| Crystal | Symmetry | Functional | Result | experiment |
|---|---|---|---|---|
| TaPt3 | P21/m | DFT-r2SCAN | interband ε2 (0.5 eV) 42; interband ε2 (0.75 eV) 39; interband ε2 (1 eV) 35; interband ε2 (1.25 eV) 32; interband ε2 (1.5 eV) 26; interband ε2 (2 eV) 22 | - |
| Pt2NiGe | Fmmm | DFT-r2SCAN | volume 14 Å³ per atom | - |
| Rb2PtTeS | Imm2 | r2SCAN+rVV10 shifted to the HSE06 gap | computed onset above band gap 0.71 eV; onset of direct absorption at 10 per μm 2.92 eV; direct absorption at 589 nm 0.00 per μm; efficiency of an ideal solar cell 0.5 μm thick by direct absorption 6.1 % | - |
| BiO2 | R3m | DFT-r2SCAN | computed band gap 0.0 eV | BiO2 (C2/c): optical gap 2.0 eV (at an unstated temperature) |
| PtAlO2 | P63/mmc | DFT-r2SCAN | electrons per atom (filled shells, Pt 5d) 8.7; band centre from the Fermi level (filled shells, Pt 5d) -3.25 eV; electrons per atom (filled shells, Al 3p) 0.7; band centre from the Fermi level (filled shells, Al 3p) -7.21 eV; electrons per atom (filled shells, O 2p) 5.1; band centre from the Fermi level (filled shells, O 2p) -6.36 eV | - |
| CuIn2Te4 | C2/m | r2SCAN+rVV10 | mean interband ε2 from 800 to 2500 nm 10 | - |
| C15H11IO4 | P-1 | r2SCAN+rVV10 | energy above hull 268 meV/atom; cohesive energy 5.16 eV/atom; density 1.93 g/cm³; formation energy with spin-orbit coupling -0.183 eV/atom | - |
| IrPdPt2 | P4/mmm | DFT-r2SCAN | states at the Fermi level 1.47 per eV per atom | - |